Mo incorporated on the Ru sublattice (site 5 of 5) in Ru5Ir2Ni3 [No. 156] (20% Mo doping) was studied in PBEsol+DMFT, where its largest paramagnetic-state d-shell local moment at long times equals 0.387 μB and its largest instantaneous d-electron local moment equals 1.748 μB.
Experiment gives bulk SiO2 (P42/mnm) an optical gap of 8.75 eV (single crystal, 290 K, optical absorption threshold). Within r2SCAN meta-GGA, alpha-quartz silicon dioxide (0001) [No. 154] (5.5 Å thick) is found to have a computed Eg (direct) of 4.318 eV.
WTa2Ru5 [No. 42] was studied in DFT (PBEsol), where its transverse acoustic velocity vT in polycrystalline form equals 2.151 km/s and its elastic-constant Debye temperature TD equals 295.6 K.
Within DFT (PBEsol), a neutral Nb-on-Al antisite (next to 2 Al, 4 Cu, 3 Nb and 3 Ta) in TaNbCu2Al2 [Amm2] (36-atom cell, from the pure elements) is found to have an E_f of 1.56 eV.
A neutral Ga vacancy in MgLaCuGa [F-43m] (32-atom cell) was studied in DFT (PBEsol), where its density of states within about 0.4 eV of the Fermi energy equals 0.482 states/eV per atom.
Within r2SCAN meta-GGA, Mn substituting for Ni in YNiIn2 [Cmcm] (1 in 8) is found to have a density of states within about 0.4 eV of the Fermi energy of 0.447 states/eV per atom, a spin polarization near EF of -7.65 %, a net magnetic moment of the simulation cell (spin only) of 3.35 μB and a highest spin magnetic moment among all atomic sites of 3.892 μB.
Pt incorporated on the Ru sublattice (site 1 of 2) in ordered Hf0.5Zr2.5Ru2 [No. 123] (12.5% Pt doping) was studied in HSE06 hybrid DFT, where its density of states within about 0.4 eV of the Fermi energy equals 0.458 states/eV per atom.
Experiment gives BP (F-43m) a band gap of 2.0 eV (300 K). Within rVV10, wurtzite boron monophosphide is found to have a computed largest gap near EF of 1.177 eV and a computed energy gap between occupied and unoccupied states of 1.177 eV.
Within TM, S incorporated on the I sublattice (site 1 of 3) in CsBe2I5 [No. 5] (substitution level 1/20) is found to have a net magnetic moment of the simulation cell (spin only) of 1 μB and a highest spin magnetic moment among all atomic sites of 0.411 μB.
Within HISS, ordered Hf0.5Zr0.5Zn2 (100) [No. 71] (6.4 Å thick) is found to have a computed bandgap of 0.00 eV.
Within r2SCAN meta-GGA, ordered ZnSn0.5Ge0.5N2 [No. 7] is found to have a computed bandgap of 1.29 eV.
Within r2SCAN meta-GGA, Sr2Ag2In (010) [No. 15] (6.1 Å thick) (remark: doubtful) is found to have a density of states within about 0.2 eV of the Fermi energy of 0.578 states/eV per atom.
The (10-10) surface of Ti3Mo3Al2 [R32] (6.1 Å film) was studied in DFT (PBEsol), where its surface energy per unit area equals 2.45 J/m^2.
Within DFT-LDA, the (10-10) surface of Sc6PtTe2 [P-62m] (13.4 Å film) is found to have a WF of 2.81 eV.
Within r2SCAN meta-GGA, Nb incorporated on the Te sublattice in Ag2TeSe4 [No. 55] (substitution level 1/4) is found to have an energy of substitution of -2.73 eV.
Within vdW-DF2, Ru4Ir4Co (100) [No. 139] (8.0 Å thick) is found to have a magnetization M of 0.09 μ_B/atom.
Within DFT (PBEsol), TiMnRh2 (110) [No. 123] (4.3 Å thick) is found to have an average nearest-neighbour interatomic distance of 2.488 angstrom, a film thickness (nucleus to nucleus) of 2.272 angstrom and a shortest interatomic distance of 2.464 angstrom.
Within HSE06 hybrid DFT, Sc2ZrPd (110) [No. 123] (9.3 Å thick) (remark: doubtful: it includes the strain energy of another functional's geometry) is found to have a surface energy per unit area of 1.24 J/m^2.
Within HSE06 hybrid DFT, a neutral missing Ca atom in Ca2PtO4 [No. 65] (cell size N_atoms = 28) is found to have a computed largest gap near EF of 1.760 eV, a computed energy gap between occupied and unoccupied states of 0.413 eV, a net magnetic moment of the simulation cell (spin only) of 2 μB and a highest spin magnetic moment among all atomic sites of 0.286 μB.
Mo incorporated on the Zr sublattice in 1T-zirconium(IV) telluride [No. 164] (substitution level 1/9) was studied in HSE06 hybrid DFT, where its density of states within about 0.4 eV of the Fermi energy equals 0.175 states/eV per atom, its spin polarization near EF equals 18.62 %, its net magnetic moment of the simulation cell (spin only) equals 2.827 μB and its highest spin magnetic moment among all atomic sites equals 2.357 μB.
Within r²SCAN+SOC, MgHf2Zr [P4mm] is found to have a density of states within about 0.2 eV of the Fermi energy of 0.904 states/eV per atom and a mean magnitude of the group velocity on the Fermi surface of 2.743 10⁵ m/s.
The (11-20) surface of LaPdAuIn [R3m] (7.1 Å film) was studied in HSE06 hybrid DFT, where its computed bandgap equals 0.00 eV.
Hg incorporated on the Bi sublattice in Bi2Si3O9 [No. 176] (substitution level 1/4) was studied in r²SCAN+D3(BJ)-ATM, where its energy of substitution equals 4.95 eV.
A neutral native Ge interstitial in AuCu2GeTe4 [No. 121] (32-atom supercell, referenced to the pure elements) was studied in HSE06 hybrid DFT (remark: doubtful: it includes the strain energy of another functional's geometry), where its E_f equals 0.37 eV.
Si substituting for As in Cu3AsSe4 [P-43m] (1 in 8) was studied in r²SCAN+SOC (remark: doubtful: it includes the strain energy of another functional's geometry), where its energy of substitution equals -1.27 eV.
Ba2Pd6CuP (11-20) [No. 166] (13.6 Å thick) was studied in HSE06 hybrid DFT (remark: doubtful: it includes the strain energy of another functional's geometry), where its surface energy per unit area equals 0.79 J/m^2.
Within MACE-MPA-0 (machine-learned potential), ordered Ti0.75Zr0.25O2 [No. 121] is found to have an average volume per atom of 10.8 Å³ per atom.
MgRh4Ge6 [No. 121] was studied in rev-vdW-DF2 (remark: doubtful: it includes the strain energy of another functional's geometry), where its formation energy from the elements equals -0.45 eV/atom.
An isolated sheet of MnSnSe4 [No. 12] (1-layer) was studied in r2SCAN meta-GGA, where its highest spin magnetic moment among all atomic sites equals 3.379 μB.
A neutral missing Ti atom in TiNiSi4 [No. 12] (cell size N_atoms = 36) was studied in DFT (PBEsol), where its density of states within about 0.4 eV of the Fermi energy equals 0.354 states/eV per atom.
As measured, HfSi2 (Cmcm) has a work function of 4.51 eV (298 K). Within MS-B86bl, the (11-20) surface of HfSi2 [P6222] (10.6 Å film) is found to have a WF of 3.26 eV.
An isolated sheet of cobalt monoselenide [No. 166] (1-layer) was studied in r²SCAN+rVV10, where its formation energy from the elements equals -0.04 eV/atom.